First-principles data

HfTa2Co3Zn6 in Cmm2 / HSE06 hybrid DFT / calculated E$_{gap}$ 0.0 eV
SrCaPd$_2$Cd$_4$Si$_2$ in #5 / PET-OMAD-S (machine-learned potential) / V/N 21 A^3/atom
Zr$_2$TiS$_4$Se$_2$ in #156 / rev-vdW-DF2 / V/N 22 A^3/atom
ZnTe in #194, at a pressure of 4 GPa / DFT (PBEsol) / lattice constant a 4.417 Å / lattice parameter c 6.115 Å / calculated density 6.202 g/cc / nearest-neighbor distance averaged over all atoms 2.550 Å / shortest Te nearest-neighbour distance 2.550 Å / longest Te bond length in the first coordination shell 2.550 Å [expt.: ZnTe (F-43m) at ambient pressure: density = 5.54 g/cm³ (286 K)]
Zr$_3$Pd$_4$Sb$_4$ in #121 / PET-MAD-S 1.6 (machine-learned potential) / wavenumber of the lowest-lying optical phonon at the Brillouin zone centre (negative if imaginary) 73.43 cm^-1
Cu$_2$ZnSiSSe$_3$ in #8, Cm atomic arrangement with 50% mixed pairs / PET-OMAD-S (machine-learned potential) / energy relative to the Cm ordering with 67% unlike pairs 2.385 meV per atom
HgGe$_2$SnSe$_4$ in #65, constrained to the HgGe$_2$SnS$_4$ lattice / rMS-RPBEl / calculated E$_{gap}$ 0.0 eV
Fe$_2$PtAl$_3$ in #123, uniaxially strained by +1% along [100] / PBEsol+DMFT / largest persistent d-electron local moment in the paramagnet 0.341 μ_B / highest instantaneous on-site magnetic moment of the d electrons 1.638 μ_B / quasi-particle mass in units of the bare band mass 1.448
Mn2Ir4TlAl in P4/mmm / PET-OMat-S (machine-learned potential) (remark: not the ground state) / G$_H$ 74.08 GPa / Young's modulus E in the Hill approximation 196.2 GPa / second-order elastic constant C$_{11}$ 278.6 GPa / second-order elastic constant C$_{12}$ 114.3 GPa / second-order elastic constant C$_{13}$ 162.8 GPa / second-order elastic constant C$_{33}$ 240.8 GPa
Cu7Sn in Fm-3m / GFN1-xTB (tight binding) / wavenumber of the lowest-lying optical phonon at the Brillouin zone centre (negative if imaginary) 70.47 cm^-1
Pb$_2$GeS$_4$ in #11 / HSE06 hybrid DFT / calculated density 5.659 g/cc / nearest-neighbor distance averaged over all atoms 2.382 Å / lattice constant a 6.805 Å / length of lattice vector b 6.628 Å / lattice parameter c 8.415 Å / lattice angle β of the conventional cell 107.9 °
NbF$_5$ in #85 / optB88-vdW / V/N 14 A^3/atom [expt.: NbF5 (C2/m): volume = 14.72 Å³/atom (diffraction)]
Ba$_4$NiBiO$_8$ in #65, uniaxially strained by +3% along [001] / DFT (PBEsol) / density of states N(E) averaged over approximately E$_F$ ± 0.4 eV 0.289 states/eV per atom / total energy per atom referenced to zero strain 6.033 meV per atom / applied uniaxial stress (σ > 0 for tension) 4.167 GPa
MgNi$_2$Zn$_3$Si$_2$ in #156 / DFT (PBEsol) / formation energy per atom -0.3 eV/atom
TiRh in P4/mmm, +3% uniaxial strain along [001] / DFT-LDA (remark: doubtful: the average over energy may be far from the value at the Fermi level itself, and can even change the other way) / density of states N(E) averaged over approximately E$_F$ ± 0.2 eV 1.196 states/eV per atom
CaNbVO$_6$ in #2, P$\bar{1}$ atomic arrangement with 67% mixed pairs / HLE17 / strong optical absorption onset E$_{onset}$ at 10 μm⁻¹ 2.889 eV / R(589 nm) 18.35 % / refractive index n (λ = 589 nm) 2.499 / optical extinction coefficient at a wavelength of 589 nm 0.000 / refractive index n (λ = 193 nm) 1.833 / optical extinction coefficient at a wavelength of 193 nm 1.280